Computed values

According to HSE06 hybrid DFT, wurtzite BeTe has a volume per atom of 22.3 Å³/atom.
According to r2SCAN meta-GGA, RhPtBi3Te [P21] has a heat of formation of -0.31 eV/atom.
Measurements on CsAuO (I4/mmm) find a volume of 26.54 Å³/atom (diffraction). At the r2SCAN+rVV10 level, CsAuO [Cmcm] shows a volume per atom of 25.3 Å³/atom.
According to DFT (PBE), HfTa4VO3 [Pmmn] has a density of 12.74 g cm⁻³, an energy above the convex hull of competing phases of 212 meV atom⁻¹, an E_coh of 7.37 eV/atom and a density of states at the Fermi level of 0.54 per eV per atom.
At the r2SCAN+U level, K3CoF6 [P21/c] shows a volume per atom of 16.2 Å³/atom.
According to HSE06+D3, ScI3 [P63/mmc] has a calculated bandgap of 2.05 eV.
According to DFT (PBE), Sc2MnIr5B2 [P4/mbm] has a density of 13.81 g cm⁻³, an energy above the convex hull of competing phases of -53 meV atom⁻¹, an E_coh of 6.87 eV/atom and a density of states at the Fermi level of 0.31 per eV per atom.
According to r2SCAN+rVV10, Mn4O3Se [P-4m2] has a heat of formation of -1.63 eV/atom.
According to an optimally tuned hybrid (PBE-based), double perovskite Sr2AlNbO6 has a tuned amount of Fock exchange in the short range of 25.6 % and a mean-square spread of the Wannier orbital chosen for optimal tuning of 1.19 Å².
According to r2SCAN+rVV10, K2Hg2PtCl8 [C2/m] has a heat of formation of -1.27 eV/atom.
According to r2SCAN+U, CsKMnFe4O9 [Cmcm] has a net magnetic moment μ of 0.00 Bohr magnetons per atom.
At the r2SCAN meta-GGA level, Gd2CuAuGe2 [Pmc21] shows a shear modulus of 49 GPa and a Young's modulus (Y) of 124 GPa.
According to r2SCAN meta-GGA, NiB2O4 [C2/c] has a volume per atom of 7.6 Å³/atom.
Measurements on Ta (Im-3m) find a volume of 18.01 Å³/atom (diffraction). At the DFT (PBE) level, Ta [Im-3m] shows a volume per atom of 18.3 Å³/atom.
In experiments on FeTe (P4/nmm), the ordered moment is 2 μB (for Fe). According to r2SCAN+rVV10, FeTe [Cmme] has a maximum local magnetic moment of 3.06 μB, a μ0M of 0.00 T and an energy of the lowest non-ferromagnetic order relative to the ferromagnetic state of -133 meV per magnetic atom.
Experiment gives MnBi (P63/mmc) a saturation moment per atom of 1.98 μB (0 K). According to r2SCAN+rVV10, MnBi [P4/nmm] has a net magnetic moment μ of 2.00 Bohr magnetons per atom.
At the HSE06 hybrid DFT level, Na2MnGeO4 [Pc] shows a calculated smallest direct band-gap energy Eg,dir of 3.30 eV.
At the r2SCAN meta-GGA level, LuPaRh2 [P21/c] shows a density of 12.51 g cm⁻³, an E_coh of 6.32 eV/atom and a density of states at the Fermi level of 0.744 per eV per atom.
According to r2SCAN+U+rVV10, Tl3MoCl5 [Cmme] has a maximum local magnetic moment of 2.62 μB, a μ0M of 0.00 T and an energy of the lowest non-ferromagnetic order relative to the ferromagnetic state of -266.3 meV per magnetic atom.
According to r2SCAN+U+rVV10, FeNbI6 [P-31m] (remark: the magnetic order is undecided) has a maximum local magnetic moment of 3.64 μB.
According to RPBE, HoNi2Ge2 [I4/mmm] (compare: elements) (remark: 4f levels left out) has a V_RPBE of 16.58 Å³/atom and an E_form (GGA-RPBE) of -0.649 eV/atom.
Measurements on ThPb (tetragonal, related to α-ThSi2, I41/amd) find a density of 12.51 g/cm³ (X-ray density, X-ray powder diffraction). At the r2SCAN meta-GGA level, ThPb [P4/mmm] shows a density of 12.12 g cm⁻³, an E_coh of 4.77 eV/atom and a density of states at the Fermi level of 0.533 per eV per atom.
When NaBF4 (Cmcm) is measured, the formation enthalpy is -1843.5 kJ/mol (298 K). According to r2SCAN meta-GGA, NaBF4 [I-4] has a heat of formation of -3.11 eV/atom.
According to r2SCAN meta-GGA, CoMnS2 [Pmc21] has a net magnetic moment μ of 0.50 Bohr magnetons per atom.